According to PBE0, tantala [#55] (-3% isotropic strain within the (001) plane) has a theoretical minimum direct band gap of 5.225 eV. As measured, unstrained Ta2O5 (Amm2) has a band gap of 4.0 eV (powder, diffuse reflectance).

At the PET-OMAD-S (machine-learned potential) level, CsCl-type MgLa (biaxially strained by -3% in the (001) plane, cell otherwise fixed) shows a softest optical mode frequency at q = 0 (negative if unstable) of 206.5 cm^-1.

According to DFT-r2SCAN, trigonal tellurium [#152] has a hole effective mass mh* harmonically averaged over directions of 0.273 m_e. As measured, it has a hole mass of 0.19 m_e (density-of-states).

At the DFT-PBE level, ordered Zr0.5Ti0.5S2 [#115] shows an atomic volume of 20 Å3/atom.

According to TASK, layered perovskite strontium orthotitanate has a theoretical band gap Eg of 2.8 eV. In experiments on Sr2TiO4 (I4/mmm), the band gap is 3.52 eV (powder, 295 K, diffuse reflectance).

At the WC level, Na2CuCl3 [#164] (external pressure of 12 GPa) shows an atomic volume of 16 Å3/atom.

According to LAK, Co3NiCu3Hg [#187] has a theoretical band gap Eg of 0.0 eV.

At the DFT-PBE level, barium aluminum tantalate [#123] (under +5.4% shear between [100] and [001]) shows a strain energy per atom of 14.20 meV atom⁻¹ and a σ_shear of 6.413 GPa.

According to optB88-vdW, Co2Ni3Si10 [I4/mmm] (-4.5% biaxial strain in the (001) plane, other dimensions held) has a density of states N(E) averaged over approximately EF ± 0.4 eV of 0.167 states/eV per atom.

At the PET-OMat-S (machine-learned potential) level, TaCuAl10 [#148] (uniaxially strained by -1% along [0001]) shows an atomic volume of 16 Å3/atom.

According to DFT-PBE, ordered Sn0.5Si0.5O2 [#5] has a cell length a of 5.319 Å, a b-axis length of 9.429 Å, a c of 9.002 Å, a D_calc of 3.101 g/cm^3, an average distance from each atom to its closest neighbor of 1.708 Å and a β (conventional cell) of 90.89 degrees.

At the DFT (LDA) level, AlBP2 [#156] shows a density of states N(E) averaged over approximately EF ± 0.4 eV of 0.309 states/eV per atom.

According to RPBE, MoPI [#187] has a net magnetic moment μ of 0.3 Bohr magnetons per atom.

According to DFT-PBE, L12 AuCu3 [#221] has a density of states N(E) averaged over approximately EF ± 0.2 eV of 0.296 states/eV per atom.

According to LDA (VWN), Mn2PdAu [#225] (remark: not the ground state) has a density of states N(E) averaged over approximately EF ± 0.2 eV of 0.694 states/eV per atom, a mean Fermi velocity ⟨vF⟩ of 5.299 10⁵ m/s, a spin polarisation near the Fermi level of -54.49 % and a maximum site-projected spin moment of 3.732 Bohr magnetons.

According to DFT-PBE, Pb5SnSe6 [#10] (+0.8% isotropic strain within the (010) plane) has an atomic volume of 30 Å3/atom.

According to DFT-PBEsol, ordered Hf0.5Ti1.5N [#38] (+1% isotropic strain within the (010) plane) has a cell length a of 3.096 Å, a b-axis length of 6.913 Å, a c of 7.282 Å, a D_calc of 7.461 g/cm^3, an average distance from each atom to its closest neighbor of 2.096 Å and a shortest N nearest-neighbour distance of 2.072 Å.

At the PBE+U level, Ni2TiO5 [#15] shows an atomic volume of 10 Å3/atom.

According to DFT-PBE, hexagonal tungsten disilicide [#180] (-2.4% isotropic strain within the (0001) plane) has an atomic volume of 13 Å3/atom. As measured, unstrained WSi2 (I4/mmm) has a volume of 13.48 Å³/atom (diffraction).

At the DFT (LDA) level, tin [#129] (+2% [001] uniaxial strain, lateral dimensions fixed) shows a density of states N(E) averaged over approximately EF ± 0.4 eV of 0.564 states/eV per atom, a strain energy per atom of -2.137 meV atom⁻¹ and a uniaxial stress (tension positive) of 2.508 GPa.

At the LAK level, zinc telluride (biaxially strained by -1.5% in the (001) plane, cell otherwise fixed) shows a theoretical minimum direct band gap of 1.885 eV. Experimentally, unstrained ZnTe (F-43m) has a band gap of 2.26 eV.

According to DFT-PBEsol, tin carbide [#194] has an arithmetic mean of the Voigt and Reuss shear moduli of 73.57 GPa, a Hill-averaged Young's modulus of 184.3 GPa, a C11 of 272.9 GPa, a C12 of 116.7 GPa, a C13 of 71.61 GPa and a C33 of 137.6 GPa.

According to DFT-r2SCAN, TiO2 [P42/nmc] has an atomic volume of 10 Å3/atom. When TiO2 (P42/mnm) is measured, the volume is 10.39 Å³/atom (300 K, diffraction).

According to DFT-PBEsol, a sheet of GeSc2Te4 (+0.8% uniaxial strain along a shortest lattice vector) has an ionization potential of 5.3 eV.

According to DFT (LDA), BaSrZr2O6 [Pmm2] (+1.2% uniaxial strain along [001]) has a cell length a of 4.113 Å, a b-axis length of 8.217 Å, a c of 4.195 Å, a D_calc of 5.896 g/cm^3, an average distance from each atom to its closest neighbor of 2.185 Å and a shortest Zr nearest-neighbour distance of 2.028 Å.

At the rev-vdW-DF2 level, Ge4S2SeTe [#6] (+1% isotropic strain within the (001) plane) shows a b-axis length of 3.887 Å, a c of 10.94 Å, a D_calc of 4.847 g/cm^3, an average distance from each atom to its closest neighbor of 2.499 Å, a shortest Te nearest-neighbour distance of 2.735 Å and an εzz (z normal to the (001) plane) of -0.561 %.

At the DFT-PBE level, ordered Sc0.75In0.25N [#47] shows a cell length a of 3.237 Å, a b-axis length of 4.576 Å, a c of 6.441 Å, a D_calc of 5.322 g/cm^3, an average distance from each atom to its closest neighbor of 2.261 Å and a shortest Sc nearest-neighbour distance of 2.229 Å.

According to PBE+D3(BJ), AgP2SbSe6 [#5] (remark: doubtful) has a hole effective mass mh* harmonically averaged over directions of 0.779 m_e.

At the MACE-MPA-0 (machine-learned potential) level, K2TaNbS6 [P4/m] (at 6 GPa) shows an atomic volume of 21 Å3/atom.

According to r2SCAN+D3(BJ), SnCdO2 [P4mm] has an enthalpy of formation of -1.1 eV atom⁻¹.

At the mBJ level, ordered In0.5Ga0.5Te [#23] (remark: doubtful: the k-points may have missed a band edge, or a crossing of bands) shows a theoretical band gap Eg of 0.3 eV.

At the GW (G0W0@LDA) level, KNbO3 [Pm-3m] (+2% biaxial strain in the (001) plane, other dimensions held) shows a theoretical band gap Eg of 2.4 eV.